DFT results

| crystal | space group | case | theory | remark | result | expt. |
|---|---|---|---|---|---|---|
| C4H8N3O4P | P1 | - | LDA | - | directionally averaged hole effective mass (harmonic mean) 5.053 m_0 | - |
| copper zinc gallium telluride (Cu2ZnGaTe4) | Fmm2 | - | MACE-MPA-0 (machine-learned potential) | - | atomic volume 28.2 Å³ per atom | - |
| caesium bismuth telluride (CsBi4Te6) | C2/m | -1% biaxial strain in the (100) plane | HSE06 | - | length of lattice vector a 52.44 Å; b 4.364 Å; unit-cell edge length c 14.53 Å; crystal density 7.037 g/cc; average nearest-neighbor distance 3.100 Å; shortest Bi nearest-neighbour distance 2.965 Å | CsBi4Te6 (C2/m): a = 51.92, b = 4.402, c = 14.512 Å (single crystal, 293 K, single-crystal X-ray diffraction, on the paper's own axes); unstrained CsBi4Te6 (C2/m): density 7.088 g/cm³ (single crystal, 293 K, X-ray density, single-crystal X-ray diffraction) |
| Cu2ZnSnS2Se2 | P1 | P1 order with 67% unlike pairs | PET-OMat-S (machine-learned potential) | - | energy relative to the C2 ordering -1.295 meV per atom | - |
| Al3B2N3As2 | R3m | - | PET-MAD-S 1.6 (machine-learned potential) | - | C11 212.1 GPa; C12 128.7 GPa; C13 11.06 GPa; C33 195.3 GPa; C44 -11.10 GPa | - |
| Sc2TiN3 | Cmmm | - | r²SCAN+SOC | - | N(E) within ~0.4 eV of EF 0.216 states/eV per atom | - |
| Hf3ZrS6Se2 | C2/m | - | HSE06 | - | theoretical minimum direct band gap 1.385 eV | - |
| SrPb3Po4 | Pm-3m | - | PBEsol | - | atomic volume 36.3 Å³ per atom | - |
| hafnium sesquioxide (Hf2O3) | C2/m | - | r²SCAN | - | average distance from the O site to its 4 nearest neighbors 2.185 Å | - |
| GeZr2C2Sn | I-4m2 | - | r²SCAN | - | N(E) within ~0.2 eV of EF 0.457 states/eV per atom | - |
| elemental rhodium (Rh) | - | -1% biaxial strain in the (110) plane | HISS | - | N(E) within ~0.2 eV of EF 0.725 states/eV per atom; avg. Fermi velocity vF 9.044 10⁵ m/s; strain energy 5.061 meV per atom; average in-plane stress (tensile positive) -6.253 GPa | - |
| intermetallic Nb2MoIr | P4/mmm | - | PET-MAD-S 1.6 (machine-learned potential) | - | C44 62.79 GPa; isotropic Poisson ratio (VRH) 0.346; vL (polycrystal) 4.784 km/s; S-wave velocity of the polycrystalline material 2.321 km/s; Debye temperature derived from elastic moduli 305.3 K | - |
| lanthanum palladium gold oxide (La2PdAuO6) | R-3 | - | SevenNet-l3i5 (machine-learned potential) | - | C11 143.2 GPa; C12 160.3 GPa; C13 75.83 GPa; C33 129.5 GPa; C44 -23.86 GPa | - |
| SnGe5S3Te3 | Cm | - | r²SCAN | doubtful: it includes the strain energy of another functional's geometry | enthalpy of formation -0.10 eV/atom | - |
| Ag5SbO4Se | P4/nmm | - | MACE-MPA-0 (machine-learned potential) | without LO-TO splitting | top zone-centre optical mode 630 1/cm | - |
| Na4SrCS | P-6m2 | - | LDA | - | N(E) within ~0.2 eV of EF 0.227 states/eV per atom | - |
| Ag2AlGaSTe3 | P1 | - | r²SCAN | - | atomic volume 28.1 Å³ per atom | - |
| intermetallic Co2NiSn | P4/mmm | - | MACE-MPA-0 (machine-learned potential) | doubtful: it relaxed to a cell whose proportions differ from the given one's by over 8% | modulus of rigidity (Hill average) 74.15 GPa; Hill Young's modulus EH 194.9 GPa; C11 243.2 GPa; C12 151.5 GPa; C13 142.9 GPa; C33 218.7 GPa | - |
| Nb2GeO6 | C2/c | on the lattice of Nb2SnO6 | evGW0@r²SCAN | - | theoretical Eg 3.43 eV | - |
| Ga2SbAs | Imm2 | - | r²SCAN | - | atomic volume 27.2 Å³ per atom | - |
| intermetallic CaCr2In4 | I4/mmm | - | PET-OMat-S (machine-learned potential) | not the ground state | lowest optical-branch frequency at the BZ center (negative for an imaginary mode) 37.45 1/cm | - |
| strontium iron bismuth oxide (SrFeBi2O6) | R3 | +1% uniaxial strain along [0001] | r²SCAN | - | length of lattice vector a 5.761 Å; unit-cell edge length c 15.36 Å; crystal density 7.416 g/cc; average nearest-neighbor distance 2.142 Å; shortest Bi nearest-neighbour distance 2.215 Å; maximum distance from Bi to its first-shell neighbors 2.414 Å | - |
| copper zinc lead sulfide (Cu2ZnPbS4) | I-42m | - | PET-OMat-S (machine-learned potential) | - | lowest optical-branch frequency at the BZ center (negative for an imaginary mode) 68.38 1/cm | - |
| intermetallic CrAg3 | Pm-3m | - | HSE06 | - | theoretical Eg 0.00 eV | - |